compound  space group  functional  formation energy from the elements [eV atom⁻¹]  lab value
CdScGe  P63mc, #186  GGA-PBEsol  -0.4  -
TaHf2C2N  P-3m1, #164  GGA-PBE  -1.2  -
In3GaSb4  P-43m  GGA-PBEsol  -0.1  -
Pb3MgSe4  Pm-3m, #221  r²SCAN  -0.8  -
Lu3InC  Pm-3m  PET-OMAD-S (machine-learned potential)  -0.6  -
Ni2Sc  Fd-3m, #227  GGA-PBEsol  -0.5  formation enthalpy -129 kJ/mol, or -0.4457 eV/atom (powder, direct synthesis calorimetry)
ScY2GaN4  R-3m  GGA-PBEsol  -1.4  -
InAl3P4  P-43m, #215  GGA-PBEsol  -0.5  -
Al2InPAs2  I-4m2, #119  LDA  -0.4  -
Sn3STe2  P-3m1, #164  PET-OMAD-S (machine-learned potential)  -0.3  -
sinoite (Si2N2O)  -  GGA-PBEsol  -1.8  formation enthalpy -925 kJ/mol, or -1.917 eV/atom (sinoite, 298.15 K)
MoTa2N3  P-6, #174  r²SCAN  -1.0  -
Al5NbTi2  P4/mmm, #123  GGA-PBEsol  -0.4  -
Pd2GeSi  Pmm2  MACE-MPA-0 (machine-learned potential)  -0.4  -
CdMgSe2  P3m1, #156  LDA  -0.9  -
LaCuSi  P63/mmc  LDA  -0.6  -
In2CuRh  P4/mmm, #123  GGA-PBEsol  -0.2  -
VWC2  P-4m2, #115  GGA-PBE  0.2  -
Mg3ZnF8  Immm  GGA-PBEsol  -3.3  -
VTaN2  Imm2, #44  GGA-PBEsol  -1.3  -
NbRuPtIr  P4mm  GGA-PBEsol  -0.2  -
NbVCN  R3m, #160  r²SCAN  -0.9  -
InScN2  P-4m2, #115  rSCAN  -1.0  -
InAl2As3  P3m1  GGA-PBE  -0.4  -